Simulation summary

Formula, Symmetry, Method, Result, measured
I4NbORb, C2, HSE06 with spin-orbit coupling, calculated band gap 1.3 eV, -
Er6MgPb, Fm-3m, DFT (r2SCAN), density 9.12 g/cm³; energy above competing phases 72 meV/atom; states at Fermi level 0.81 per eV per atom, -
AlPtZr, Pnma, DFT (r2SCAN), density 9.79 g/cm³; energy above competing phases 9 meV/atom; cohesive energy 6.12 eV/atom; states at Fermi level 0.50 per eV per atom, -
Ba2OTe, P4/nmm, DFT (r2SCAN), volume 32 Å³/atom, "volume 31.49 Å³/atom (200 K, diffraction)"
infinite-layer FeO2Sr, P4/mmm, hybrid DFT (HSE06), calculated band gap 1.7 eV, -
CaTl2, P63/mmc, r2SCAN+rVV10, energy of formation -0.4 eV/atom, -
Ag2Cl5KNa2, I4/mmm, DFT (r2SCAN), volume 23 Å³/atom, -
F6LuNa3, R3, DFT (r2SCAN), density 4.21 g/cm³; energy above competing phases 36 meV/atom; cohesive energy 4.80 eV/atom, -
P2ThY, R-3m, "PBEsol, quasi-harmonic to first order", mean linear thermal expansion at 300 K by PBEsol 7.5 10⁻⁶/K; mean linear thermal expansion from 300 to 1000 K by PBEsol 8.0 10⁻⁶/K; mean Grüneisen parameter at 300 K by PBEsol 1.40, -
H2Ta, Fm-3m, DFT (r2SCAN), volume 8 Å³/atom, -
CdCsSb, P63/mmc, hybrid DFT (HSE06), calculated least direct gap 0.66 eV, -
Li10O9Zn4, P42/nmc, DFT (r2SCAN), density 3.65 g/cm³; energy above competing phases -5 meV/atom; cohesive energy 3.94 eV/atom, -
SrHgTeS, Cmc21, G0W0 with spin-orbit coupling, calculated band gap 1.5 eV, -
Al2GaRu2, I4mm, DFT (r2SCAN), energy of formation -0.6 eV/atom, -
Rh2ScSn, Fm-3m, DFT-PBE, volume 17 Å³/atom, -
ScMo3C4, P-3m1, DFT-PBE, density 7.38 g/cm³; energy above competing phases 95 meV/atom; cohesive energy 6.96 eV/atom; states at Fermi level 0.41 per eV per atom, -